In the lab, Zr2Co (I4/mcm) shows a bulk modulus of 100 GPa (tetragonal CuAl2-type, 303 K, high-pressure synchrotron XRD). Within DFT-r2SCAN, intermetallic Zr₂Co in I4/mcm is found to have a compression modulus of 108 GPa.
When SiC (3C, F-43m) is measured, the bulk modulus is 227 GPa (Raman). Within DFT-r2SCAN, 36H-SiC is found to have a compression modulus of 228 GPa.
intermetallic Mn₂Ga₅ in P4/mbm was studied in DFT-r2SCAN, where its compression modulus equals 84 GPa.
intermetallic RuPtBe₂ in Fm-3m was studied in DFT-r2SCAN, where its compression modulus equals 235 GPa.